Computed values

Formula  Symmetry  System  Theory  Remark  Top optical phonon [cm-1]  measured
monoclinic Mg2ScPd2  C2/m  -  HISS+SOC  doubtful: it relaxed to a cell whose proportions differ from the given one's by over 8%; without LO-TO splitting  292  -
Ti3Mo2  R-3m  +2% biaxial strain in the (0001) plane  DFT (r2SCAN)  without LO-TO splitting  249  -
trigonal MgCd2O3  P3m1  -  DFT-PBEsol  without LO-TO splitting  572  -
trigonal HgCd2SSe2  P3m1  -  MACE-MPA-0 (machine-learned potential)  without LO-TO splitting  195  -
orthorhombic MnCo  Pmma  pressure: 8 GPa  PET-OMAD-S (machine-learned potential)  without LO-TO splitting  326  -
rhombohedral KHBr2  R-3m  uniaxial strain ∥ [1-100]: -2.4%  PET-OMat-S (machine-learned potential)  without LO-TO splitting  890  -
rhombohedral yttrium chromite  R-3c  -  DFT (r2SCAN)  not the ground state; without LO-TO splitting  738  -
monoclinic Ta2NiPdAl2  C2/m  -  SevenNet-l3i5 (machine-learned potential)  without LO-TO splitting  488  -
rhombohedral CaB2TiO6  R-3c  -  DFT (r2SCAN)  without LO-TO splitting  1231  -
hexagonal niobium monosulfide  P-6m2  +1% isotropic strain within the (10-10) plane  hybrid DFT (HSE06)  without LO-TO splitting  371  -
hexagonal ZrCo3Si2  P6/mmm  -  DFT-PBEsol  without LO-TO splitting  495  -
zinc-blende boron arsenide  -  uniaxial strain ∥ [001]: -1%  DFT (r2SCAN)  without LO-TO splitting  704  unstrained BAs (zinc blende, F-43m): highest zone-centre phonon = 697.7 cm⁻¹ (single crystal, Raman spectroscopy)